Calculated properties

Task: estimate the PBEsol result for lanthanum orthoniobate [#13].
Answer: Voigt–Reuss–Hill shear modulus 58.21 GPa, Hill-averaged Young's modulus 154.1 GPa, polycrystalline Poisson's ratio ν (Hill average) 0.324, polycrystalline longitudinal elastic wave velocity v_l 6.069 km/s and v_t (polycrystal) 3.099 km/s

Task: estimate the r2SCAN result for Ba3O9Ti2Zr [#164].
Answer: Voigt–Reuss–Hill shear modulus 110.9 GPa, Hill-averaged Young's modulus 274.3 GPa, elastic constant C11 324.5 GPa, elastic constant C12 101.0 GPa and elastic constant C13 96.84 GPa

Q: What does rigid-ion Morse (force field) give for zinc tin trioxide [#155]?
A: The Voigt–Reuss–Hill shear modulus is 75.70 GPa, the Hill-averaged Young's modulus is 196.2 GPa, the elastic constant C11 is 268.9 GPa, the elastic constant C12 is 112.8 GPa, the elastic constant C13 is 97.82 GPa and the elastic constant C33 is 285.9 GPa.

Q: What does SevenNet-l3i5 (machine-learned potential) give for Ge2SSe [#123]?
A: The Voigt–Reuss–Hill shear modulus is 32.26 GPa, the Hill-averaged Young's modulus is 81.41 GPa, the elastic constant C11 is 98.04 GPa, the elastic constant C12 is 54.00 GPa, the elastic constant C13 is 19.40 GPa and the elastic constant C33 is 130.7 GPa.

Task: estimate the r2SCAN result for AsGa3P2 [#119].
Answer: Voigt–Reuss–Hill shear modulus 51.27 GPa, Hill-averaged Young's modulus 127.7 GPa, elastic constant C11 167.4 GPa, elastic constant C12 26.82 GPa and elastic constant C13 57.86 GPa

Task: estimate the SevenNet-l3i5 (machine-learned potential) result for Cd4O4SbY [#123] (on the lattice of YCd4AsO4).
Answer: Voigt–Reuss–Hill shear modulus 19.82 GPa, Hill-averaged Young's modulus 55.77 GPa, elastic constant C11 159.7 GPa, elastic constant C12 89.98 GPa, elastic constant C13 73.87 GPa and elastic constant C33 122.1 GPa

Q: What does GFN1-xTB (tight binding) give for zinc-blende GeSi?
A: The Voigt–Reuss–Hill shear modulus is 39.03 GPa, the Hill-averaged Young's modulus is 100.0 GPa and the ΔE (vs. R-3m phase) is 18.65 meV/atom.

Task: estimate the PET-OMat-S (machine-learned potential) result for AlGa5Sb6 [#6].
Answer: Voigt–Reuss–Hill shear modulus 29.98 GPa and Hill-averaged Young's modulus 74.05 GPa

Q: What does PET-MAD-S 1.6 (machine-learned potential) give for ZrTiN2 [P4/mmm]?
A: The Voigt–Reuss–Hill shear modulus is 142.9 GPa, the Hill-averaged Young's modulus is 357.8 GPa, the elastic constant C11 is 419.9 GPa, the elastic constant C12 is 203.8 GPa, the elastic constant C13 is 97.87 GPa and the elastic constant C33 is 525.6 GPa.

Q: What does PET-MAD-S 1.6 (machine-learned potential) give for Al7Mg [#166]?
A: The Voigt–Reuss–Hill shear modulus is 37.28 GPa, the Hill-averaged Young's modulus is 96.28 GPa, the elastic constant C11 is 127.4 GPa, the elastic constant C12 is 53.46 GPa, the elastic constant C13 is 48.95 GPa and the elastic constant C33 is 134.1 GPa.

Q: What does PBE give for Cd2Se3Zn [#156]?
A: The Voigt–Reuss–Hill shear modulus is 17.77 GPa, the Hill-averaged Young's modulus is 47.47 GPa, the elastic constant C11 is 74.47 GPa, the elastic constant C12 is 34.96 GPa and the elastic constant C13 is 32.24 GPa.

Task: estimate the PET-OMAD-S+D3(BJ) (machine-learned potential) result for BiSb3Se6 [R3m].
Answer: Voigt–Reuss–Hill shear modulus 22.96 GPa, Hill-averaged Young's modulus 59.48 GPa, elastic constant C11 82.13 GPa, elastic constant C12 28.06 GPa, elastic constant C13 37.84 GPa and elastic constant C33 64.68 GPa

Q: What does r2SCAN give for GeSi7 [#215]?
A: The Voigt–Reuss–Hill shear modulus is 67.33 GPa, the Hill-averaged Young's modulus is 163.1 GPa, the elastic constant C11 is 163.1 GPa, the elastic constant C12 is 59.38 GPa and the elastic constant C44 is 80.20 GPa.

Task: estimate the PET-OMat-S (machine-learned potential) result for C4NbTa3 [#12].
Answer: Voigt–Reuss–Hill shear modulus 174.8 GPa, Hill-averaged Young's modulus 441.2 GPa, polycrystalline Poisson's ratio ν (Hill average) 0.262, polycrystalline longitudinal elastic wave velocity v_l 6.563 km/s, v_t (polycrystal) 3.727 km/s and Debye characteristic temperature from elastic data 550.1 K

Q: What does PBE give for cubic scandium(III) nitride?
A: The Voigt–Reuss–Hill shear modulus is 156.7 GPa, the Hill-averaged Young's modulus is 372.7 GPa, the elastic constant C11 is 389.4 GPa, the elastic constant C12 is 104.9 GPa, the elastic constant C44 is 167.2 GPa and the polycrystalline Poisson's ratio ν (Hill average) is 0.189.

Q: What does SevenNet-0 (machine-learned potential) give for RuNiSn8 [I-4c2]?
A: The Voigt–Reuss–Hill shear modulus is 12.74 GPa, the Hill-averaged Young's modulus is 35.88 GPa, the elastic constant C11 is 88.32 GPa, the elastic constant C12 is 61.70 GPa, the elastic constant C13 is 51.34 GPa and the elastic constant C33 is 85.27 GPa.

Task: estimate the PBEsol result for ZnGeN2 [R3m].
Answer: Voigt–Reuss–Hill shear modulus 77.83 GPa, Hill-averaged Young's modulus 201.4 GPa, elastic constant C11 285.7 GPa, elastic constant C12 120.7 GPa, elastic constant C13 83.78 GPa and elastic constant C33 317.8 GPa

Task: estimate the SevenNet-l3i5 (machine-learned potential) result for CTaTi [#156] (remark: doubtful: the cell is unstable against strain in DFT).
Answer: Voigt–Reuss–Hill shear modulus 76.40 GPa, Hill-averaged Young's modulus 199.4 GPa, elastic constant C11 299.4 GPa, elastic constant C12 100.3 GPa, elastic constant C13 108.1 GPa and elastic constant C33 301.8 GPa

Measurements on WTe2 (Pmn21) find a Young's modulus of 149.1 GPa (monolayer).
Q: What does optB88-vdW give for 2H-tungsten(IV) telluride [#194]?
A: The Voigt–Reuss–Hill shear modulus is 36.62 GPa, the Hill-averaged Young's modulus is 90.32 GPa, the elastic constant C11 is 143.9 GPa, the elastic constant C12 is 38.26 GPa and the elastic constant C13 is 23.99 GPa.

Task: estimate the EAM (force field) result for CoFeNiPt [#99].
Answer: Voigt–Reuss–Hill shear modulus 68.42 GPa, Hill-averaged Young's modulus 185.5 GPa, elastic constant C11 247.2 GPa, elastic constant C12 202.3 GPa, elastic constant C13 191.7 GPa and elastic constant C33 263.3 GPa

Task: estimate the GFN1-xTB (tight binding) result for Ga4P2AsSb [Cm].
Answer: Voigt–Reuss–Hill shear modulus 31.21 GPa and Hill-averaged Young's modulus 80.23 GPa

In the lab, SnTe (Fm-3m) shows a shear modulus of 20.8 GPa (isotropic average of measured elastic constants), a Young's modulus of 51.2 GPa (ultrasonic pulse echo), a C11 of 112.5 GPa (298 K), a C12 of 2.1 GPa (cubic, 293 K), a C44 of 9.69 GPa (298 K) and a Poisson's ratio of 0.267 (isotropic average of measured elastic constants).
Q: What does PBEsol give for beta-stannous telluride?
A: The Voigt–Reuss–Hill shear modulus is 31.62 GPa, the Hill-averaged Young's modulus is 77.72 GPa, the elastic constant C11 is 139.8 GPa, the elastic constant C12 is 1.78 GPa, the elastic constant C44 is 17.60 GPa and the polycrystalline Poisson's ratio ν (Hill average) is 0.229.

Task: estimate the PET-MAD-S 1.6 (machine-learned potential) result for ScYAlN3 [P3m1].
Answer: Voigt–Reuss–Hill shear modulus 121.6 GPa, Hill-averaged Young's modulus 300.3 GPa, elastic constant C11 355.9 GPa, elastic constant C12 123.8 GPa, elastic constant C13 78.94 GPa and elastic constant C33 422.6 GPa

Q: What does MACE-MPA-0 (machine-learned potential) give for InNb6Si [#200]?
A: The Voigt–Reuss–Hill shear modulus is 71.70 GPa, the Hill-averaged Young's modulus is 184.5 GPa, the elastic constant C11 is 269.3 GPa, the elastic constant C12 is 81.38 GPa and the elastic constant C44 is 59.77 GPa.

Task: estimate the MACE-MPA-0 (machine-learned potential) result for barium selenate [#216] (on the lattice of BaSO4).
Answer: Voigt–Reuss–Hill shear modulus 29.65 GPa, Hill-averaged Young's modulus 78.69 GPa, elastic constant C11 106.4 GPa, elastic constant C12 60.60 GPa and elastic constant C44 35.26 GPa

Q: What does SevenNet-l3i5 (machine-learned potential) give for Mn2NiTe4 [#227]?
A: The Voigt–Reuss–Hill shear modulus is 17.96 GPa, the Hill-averaged Young's modulus is 47.38 GPa, the elastic constant C11 is 67.19 GPa, the elastic constant C12 is 31.97 GPa and the elastic constant C44 is 18.19 GPa.

Q: What does Stillinger-Weber (force field) give for Cd2S3SeZn2 [#8]?
A: The Voigt–Reuss–Hill shear modulus is 36.50 GPa, the Hill-averaged Young's modulus is 93.14 GPa, the polycrystalline Poisson's ratio ν (Hill average) is 0.276, the polycrystalline longitudinal elastic wave velocity v_l is 4.964 km/s, the v_t (polycrystal) is 2.762 km/s and the Debye characteristic temperature from elastic data is 321.9 K.

Task: estimate the PET-MAD-S 1.6 (machine-learned potential) result for FNNi2 [#115].
Answer: Voigt–Reuss–Hill shear modulus 46.73 GPa, Hill-averaged Young's modulus 127.2 GPa, elastic constant C11 225.4 GPa, elastic constant C12 61.34 GPa, elastic constant C13 130.2 GPa and elastic constant C33 369.7 GPa

Q: What does PBEsol give for AgNaSe [#129] (remark: doubtful)?
A: The Voigt–Reuss–Hill shear modulus is 17.51 GPa, the Hill-averaged Young's modulus is 45.91 GPa, the elastic constant C11 is 68.49 GPa, the elastic constant C12 is 21.85 GPa, the elastic constant C13 is 29.48 GPa and the elastic constant C33 is 65.65 GPa.

Task: estimate the Stillinger-Weber (force field) result for CdHgSe3Zn [#156].
Answer: Voigt–Reuss–Hill shear modulus 24.68 GPa, Hill-averaged Young's modulus 64.72 GPa, elastic constant C11 99.94 GPa, elastic constant C12 42.69 GPa, elastic constant C13 35.42 GPa and elastic constant C33 88.41 GPa

When GaSb (F-43m) is measured, the shear modulus is 35.4 GPa (zincblende, isotropic polycrystal average), the Young's modulus is 85 GPa (polycrystal, 298 K), the C11 is 88.39 GPa (298 K, ultrasonic wave velocities), the C12 is 40.37 GPa, the C44 is 43.2 GPa (300 K) and the Poisson's ratio is 0.31 (zincblende).
Task: estimate the PBE result for zinc-blende gallium(III) antimonide [#216].
Answer: Voigt–Reuss–Hill shear modulus 28.16 GPa, Hill-averaged Young's modulus 69.81 GPa, elastic constant C11 71.63 GPa, elastic constant C12 31.16 GPa, elastic constant C44 35.14 GPa and polycrystalline Poisson's ratio ν (Hill average) 0.239

Q: What does PET-OMAD-S (machine-learned potential) give for Ga5TiV [#26]?
A: The Voigt–Reuss–Hill shear modulus is 66.20 GPa, the Hill-averaged Young's modulus is 163.8 GPa, the polycrystalline Poisson's ratio ν (Hill average) is 0.238, the polycrystalline longitudinal elastic wave velocity v_l is 5.287 km/s, the v_t (polycrystal) is 3.102 km/s and the Debye characteristic temperature from elastic data is 411.2 K.